According to GGA-PBEsol, CoPd₂Cu₄ [R3m, no. 160] has a magnetic moment of 0.26 Bohr magnetons per atom.

At the r²SCAN level, CaCrRh₂ [P4/mmm, no. 123] shows a magnetic moment of 0.67 Bohr magnetons per atom.

According to vdW-DF, perovskite yttrium chromite (ε_[100] = +1.6%, uniaxial) (remark: not the ground state) has a magnetic moment of 0.60 Bohr magnetons per atom.

According to PBEsol+SOC, Hf₂Mn₂N [Cmmm, no. 65] (in the Hf₂Ti₂N lattice) has a magnetic moment of 1.07 Bohr magnetons per atom.

According to WC, SrMnAs₂ [I4/mmm, no. 139] (1.5 GPa) has a magnetic moment of 0.00 Bohr magnetons per atom.

According to r²SCAN, CuNi₂VS₄ [P4̄2m, no. 111] has a magnetic moment of 0.25 Bohr magnetons per atom.

At the HSE06+D3(BJ) level, V₂Sn₃S₆Se₄ [P3m1, no. 156] (ε_[112̄0] = +3%, uniaxial) shows a magnetic moment of 0.13 Bohr magnetons per atom.

At the r²SCAN level, Hf4Cr3C2N5 [R3m] shows a magnetic moment of 0.56 Bohr magnetons per atom.

According to r²SCAN, CaCr₂O₅ [P2₁/m, no. 11] (in the SrCr₂O₅ lattice) has a magnetic moment of 0.00 Bohr magnetons per atom.

At the GGA-PBEsol level, Mn₂Fe₅Zn [I4/mmm, no. 139] (remark: doubtful) shows a magnetic moment of 0.84 Bohr magnetons per atom.

At the LDA level, CuTi [Pm3̄m, no. 221] (in the CuZr lattice) (remark: doubtful) shows a magnetic moment of 0.43 Bohr magnetons per atom.

According to r²SCAN, K4Na5Fe3F18 [P-3m1] has a magnetic moment of 0.50 Bohr magnetons per atom.

At the WC level, L12 Fe₃Ga (uniaxial strain ∥ [111]: -2.25%, transverse dimensions constant) shows a magnetic moment of 1.64 Bohr magnetons per atom.

According to TPSS, NiPtO₃ [R3̄, no. 148] has a magnetic moment of 0.00 Bohr magnetons per atom.

According to HLE16, LiLa₂RuO₆ [C2/m, no. 12] (-3.6% biaxial strain parallel to (001), zero out-of-plane strain) has a magnetic moment of 0.30 Bohr magnetons per atom.

At the GGA-PBEsol level, MnO [P63mc] shows a magnetic moment of 2.50 Bohr magnetons per atom.

According to HSE, Fe₂In [P3̄m1, no. 164] (in the Fe₂Al lattice) has a magnetic moment of 1.75 Bohr magnetons per atom.

According to LDA, Pt2VNiGe2 [P-4m2] has a magnetic moment of 0.21 Bohr magnetons per atom.

At the r²SCAN level, CrHfF6 [I4/mmm] (spins alternating (001) planes) shows a magnetic moment of 0.00 Bohr magnetons per atom.

At the GGA-PBEsol level, USeAs [P4/nmm, no. 129] shows a magnetic moment of 0.75 Bohr magnetons per atom. In the lab, it shows a saturation moment per atom of 0.43 μB (4.2 K, spontaneous moment from easy-axis magnetisation).

At the PBEsol+D3(BJ) level, copper(III) fluoride [C2/m, no. 12] shows a magnetic moment of 0.50 Bohr magnetons per atom.

According to BLYP, manganese hexafluorotitanate [R3̄, no. 148] has a magnetic moment of 0.62 Bohr magnetons per atom.

According to rVV10, VTiMoS₆ [P3m1, no. 156] has a magnetic moment of 0.10 Bohr magnetons per atom.

According to LDA, Ta2CrMn3 [R-3m] (spins 120° order) has a magnetic moment of 0.00 Bohr magnetons per atom.